{"formula": "IrAlF6", "sg": "R-3", "case": "(10-10) surface, 4.3 Å film", "xc": "vdW-DF2", "remark": "doubtful: it includes the strain energy of another functional's geometry", "surface energy [J/m2]": 0.84}
{"formula": "MgZn2O3", "sg": "I4/mmm", "case": "Al substituting for Zn, 25% Al", "experiment": "MgZn2O3 (alloy, P63mc): band gap 3.99 eV (film, optical transmission)", "xc": "hybrid DFT (HSE06)", "calculated widest gap near the Fermi level [eV]": 1.794, "calculated gap between filled and empty levels [eV]": 0.000}
{"formula": "CrRh2", "case": "film, in (010) orientation,, about 14 Å thick ({10-10} on the underlying hexagonal axes)", "xc": "WC", "calculated band gap [eV]": 0.00}
{"formula": "(001) Ba5Bi2O2 surface", "sg": "#12", "case": "15.5 Å film", "xc": "MS0", "electron affinity [eV]": 1.79}
{"formula": "layered hexagonal MgMoN2", "case": "sodium-on-magnesium substitution, 1 in 8", "xc": "hybrid DFT (HSE06)", "remark": "doubtful: it includes the strain energy of another functional's geometry", "substitution energy [eV]": 2.40}
{"formula": "CrRu3", "sg": "#187", "xc": "hybrid DFT (HSE06)", "calculated band gap [eV]": 0.00}
{"formula": "RuCoCu2Al6", "sg": "P3m1", "xc": "MACE-MPA-0 (machine-learned potential)", "elastic constant C44 [GPa]": 71.23, "Poisson's ratio (Hill average)": 0.260, "longitudinal speed of sound in a polycrystal [km/s]": 6.782, "transverse speed of sound in a polycrystal [km/s]": 3.861, "elastic Debye temperature [K]": 521.0}
{"formula": "TaWAs2", "sg": "Pmn21", "xc": "DFT-PBEsol", "volume [Å³/atom]": 16.7}
{"formula": "(10-10) BaIrO3 surface", "sg": "#186", "case": "9.9 Å film", "xc": "DFT (r2SCAN)", "density of states within about 0.2 eV of the Fermi level [states/eV per atom]": 0.415}
{"formula": "Ti3Rh2In3", "sg": "P-62m", "case": "neutral B interstitial, 24-atom cell", "xc": "HISS", "density of states within about 0.4 eV of the Fermi level [states/eV per atom]": 0.406}
{"formula": "(100) BaSr3Sb2O surface", "sg": "#107", "case": "5.0 Å film", "xc": "HISS", "electron affinity [eV]": 1.46}
{"formula": "SrAl", "sg": "R-3m", "xc": "r2SCAN+rVV10", "density of states within about 0.2 eV of the Fermi level [states/eV per atom]": 0.516, "mean Fermi velocity [10⁵ m/s]": 3.384}